Calculated properties

According to WC, ZnMnSr2O2S2 (P3m1, No. 156) has a total magnetic moment per atom of 0.6 Bohr magnetons per atom.
According to LDA, Pd3Co4Fe (I4/mmm, No. 139) has a total magnetic moment per atom of 1.3 Bohr magnetons per atom.
At the PBEsol+SOC level, Pd3Pt4Fe (I4/mmm, No. 139) shows a total magnetic moment per atom of 0.6 Bohr magnetons per atom.
At the PBEsol+SOC level, Ni4PdFe (P-3m1, No. 164) (2/2 superlattice) shows a total magnetic moment per atom of 0.9 Bohr magnetons per atom.
According to r²SCAN+SOC, SmNaTe2 (R-3m, No. 166) has a total magnetic moment per atom of 1.3 Bohr magnetons per atom.
At the LDA level, CdFe3 (Pm-3n, No. 223) shows a total magnetic moment per atom of 1.7 Bohr magnetons per atom.
At the SCAN level, Heusler AlCo2Nb (Fm-3m, No. 225) shows a total magnetic moment per atom of 0.5 Bohr magnetons per atom. Measurements on it find a saturation moment per atom of 0.3375 μB.
At the EV93 level, MnLi2Br4 (Cmmm, No. 65) shows a total magnetic moment per atom of 0.7 Bohr magnetons per atom.
At the PBEsol level, Fe2CoNi (Pmmm) shows a total magnetic moment per atom of 1.8 Bohr magnetons per atom.
At the r2SCAN level, Li2Eu2Te2HF (P2_1/m, No. 11) (2/2 superlattice) shows a total magnetic moment per atom of 1.8 Bohr magnetons per atom.
According to LDA, alpha′-FeCo has a total magnetic moment per atom of 2.2 Bohr magnetons per atom. Measurements on it find a saturation moment per atom of 2.42 μB (magnetization).
At the v2-sregTM level, CuF2 (P4_2/mnm, No. 136) shows a total magnetic moment per atom of 0.3 Bohr magnetons per atom.
According to PBEsol, CoFeMn10 (Cmmm, No. 65) (2/2 superlattice) (remark: doubtful) has a total magnetic moment per atom of 0.0 Bohr magnetons per atom.
According to LDA, U2AsPS2 (P4/nmm, No. 129) (1/1 superlattice) has a total magnetic moment per atom of 0.7 Bohr magnetons per atom.
According to HSEsol, Cu3CoMg4 (P4/mmm, No. 123) has a total magnetic moment per atom of 0.2 Bohr magnetons per atom.
At the OFR2 level, GaAlCo2Cr2 (Amm2, No. 38) (1/1 superlattice) shows a total magnetic moment per atom of 0.1 Bohr magnetons per atom.
According to r2SCAN, Pt2NiCo (Pmmm, No. 47) (1/1 superlattice) has a total magnetic moment per atom of 0.9 Bohr magnetons per atom.
According to r2SCAN, CuNi3 (Imm2, No. 44) has a total magnetic moment per atom of 0.4 Bohr magnetons per atom.
According to vdW-DF-C09, RuFeK2O6 (Fm-3m, No. 225) (1/1 superlattice) has a total magnetic moment per atom of 0.3 Bohr magnetons per atom.
According to HISS, LaAmI6 (P-6) (1 + 1 superlattice) has a total magnetic moment per atom of 0.8 Bohr magnetons per atom.
At the LDA+U level, a sheet of NpO2F2 shows a total magnetic moment per atom of 0.2 Bohr magnetons per atom.
At the vdW-DF-cx level, Al3Ni2CoPt2 (R3m, No. 160) shows a total magnetic moment per atom of 0.2 Bohr magnetons per atom.
At the MS-PBEl level, Co2WRu (Pmm2, No. 25) (1/1 superlattice) shows a total magnetic moment per atom of 0.1 Bohr magnetons per atom.
According to PBEsol, Fe4Pt6CoNi (P4/mmm) (2 + 2 superlattice) has a total magnetic moment per atom of 1.3 Bohr magnetons per atom.
At the LDA+U level, ordered NdCd0.5Hg0.5 (P4/mmm, No. 123) (1/1 superlattice) (remark: doubtful: the run may have ended in a false, metastable or unconverged electronic or spin state) shows a total magnetic moment per atom of 2.1 Bohr magnetons per atom.
According to PBEsol, Ni2CoFeMn4 (Pmmm, No. 47) (1/1 superlattice) (remark: doubtful) has a total magnetic moment per atom of 0.5 Bohr magnetons per atom.
At the r2SCAN level, Co4Fe2AlGa (P4/mmm) (1 + 1 superlattice) shows a total magnetic moment per atom of 1.3 Bohr magnetons per atom.
According to LDA, Ga2ZnIr4Fe (P4/mmm, No. 123) has a total magnetic moment per atom of 0.5 Bohr magnetons per atom.
According to LDA+SOC, AlCoRuNb (F-43m, No. 216) has a total magnetic moment per atom of 0.2 Bohr magnetons per atom.
At the BEEF-vdW level, a sheet of Ga2Mn2Se5 (parallel bilayer, Se-on-Se stacking) shows a total magnetic moment per atom of 1.1 Bohr magnetons per atom.
According to HSEsol, Zn4RhCoMn2 (P4/mmm, No. 123) (1/1 superlattice) has a total magnetic moment per atom of 1.3 Bohr magnetons per atom.
At the LDA level, NiCoSi2 (Pmm2, No. 25) (1/1 superlattice) shows a total magnetic moment per atom of 0.0 Bohr magnetons per atom.